crystal  space group  case  theory  result  expt.
C1 N5 Ti6  P-3m1  -  DFT-PBE  computed band gap 0.00 eV  -
Cd2 Hg2 S1 Se1 Te2  Pmm2  -  PBE+D3(BJ)  volume 31.3 Å³/atom  -
MgHfTiO5  Amm2  -1% biaxial strain in the (100) plane  SevenNet-0 (machine-learned potential)  volume 12.5 Å³/atom  -
Ge1 N8 Sn5  F-43m  ε_[001] = +1.5%, uniaxial  HSE06@PBE  computed band gap 1.34 eV  -
rock-salt LiBr  Fm-3m  at a pressure of 1.5 GPa  DFT (r2SCAN)  volume 19.4 Å³/atom  LiBr (Fm-3m) at ambient pressure: volume 20.81 Å³/atom (diffraction)
wolframite-type ZnWO4  -  -  DFT-PBEsol  volume 11.0 Å³/atom  volume 11.03 Å³/atom (diffraction)
As1 In2 N1  P3m1  +1.5% (0001) biaxial strain  DFT-PBEsol  computed band gap 0.00 eV  -
BaCeO2F2  R3m  +1% biaxial strain in the (10-10) plane, other dimensions held  DFT-PBE  energy relative to the unstrained cell 1.408 meV/atom; mean in-plane stress, positive in tension 1.763 GPa  -